Simulation summary

| Formula | Symmetry | System | Functional | Remark | Theoretical band gap [eV] | observed |
|---|---|---|---|---|---|---|
| PtNi4Pd4 | I4/mmm | - | DFT-r2SCAN | - | 0.0 | - |
| ordered In0.8Ga0.2P0.8As0.2 | I-4m2 | - | DFT-HSE06 | - | 1.3 | - |
| Ru3Ta | Pm-3m | - | DFT-HSE06 | - | 0.0 | - |
| BiCdBaF | - | (100) surface slab, about 9 Å thick (on the ordered crystal's own axes) | HISS | - | 1.1 | - |
| ordered Ta0.5Nb0.5MoC2 | Cm | - | MS-B86bl | - | 0.0 | - |
| AgCa5 | P4/mmm | - | DFT (LDA) | - | 0.0 | - |
| Ti5Si | R32 | (10-10) surface, 5.7 Å film | DFT (LDA) | - | 0.0 | - |
| Zr2O2TeS | Cm | - | HSE06+D3(BJ) | - | 0.7 | - |
| RhIrW2 | I4/mmm | - | DFT-PBEsol | - | 0.0 | - |
| CaPtAs | P-6m2 | (11-20) surface, 8.4 Å film | DFT-HSE06 | - | 0.0 | bulk CaPtAs (I41md): band gap 0 eV (a metal, no gap) |
| MoZnN2 (11-20) | P63mc | 7.2 Å film | HSEsol | - | 0.6 | - |
| TlHgCl (100) | P4/nmm | 10.9 Å film | HSE12 | - | 1.4 | - |
| ordered InP0.25As0.75 (110) | Pmn21 | 8.3 Å film | HISS | - | 1.4 | - |
| Al2MgB6 | - | (10-10) surface slab, about 14 Å thick ({11-20} on the underlying hexagonal axes), with Sn for the outermost Al | DFT (LDA) | - | 0.0 | - |
| Bi2Ca3NaH (100) | Immm | 9.2 Å film | DFT-PBEsol | doubtful: the gap is so narrow that the bands may be crossed or inverted | 0.1 | - |
| AlZnPS | - | (11-20) surface slab, about 13 Å thick (on the ordered crystal's own axes), with N for the outermost P | TASK | - | 3.0 | - |
| RuLa2Si | R3m | - | DFT-PBEsol | - | 0.0 | - |
| AlZn4Pd5 | P4/mmm | - | HSE12s | - | 0.0 | - |
| AgV2Zr3 | P4/mmm | - | DFT (LDA) | - | 0.0 | - |
| GaB3P4 | Amm2 | - | PBEsol+D3 | - | 0.0 | - |
| ordered Ta2.5Nb0.5S4 | Pm | - | rMS-RPBEl | - | 0.0 | - |
| Al8Cu2Co | C2/m | - | MS-B86bl | - | 0.0 | - |
| Al10InZn | C2/m | - | vdW-DF-cx | - | 0.0 | - |
| Ni2Si | P4/nmm | - | DFT-PBEsol | - | 0.0 | Ni2Si (Pnma): band gap 0 eV (metallic, no gap) |
| W3TaN4 (11-20) | P-6m2 | 4.3 Å film | DFT-HSE06 | - | 0.0 | - |
| BaUTe4 | C2/m | (110) surface, 11.1 Å film | DFT-PBEsol | - | 0.0 | - |
| NiCuO2 (100) | C2/m | 7.2 Å film | DFT-r2SCAN | doubtful | 0.6 | NiCuO2 (phase not stated): band gap 2.4 eV (sol-gel film on p-Si) |
| Au2NiMo | P4mm | - | PBEsol+DMFT | - | 0.0 | - |
| CaBi2O6 | P-31m | (11-20) surface, 8.3 Å film | HISS | - | 3.0 | - |
| TiMoC2 | R-3m | - | DFT-r2SCAN | - | 0.0 | - |
| AgMgBaGe2 | I-4m2 | - | DFT-HSE06 | - | 0.0 | - |
| Al2In3N2P3 (11-20) | R3m | 3.8 Å film | DFT-PBEsol | - | 1.8 | - |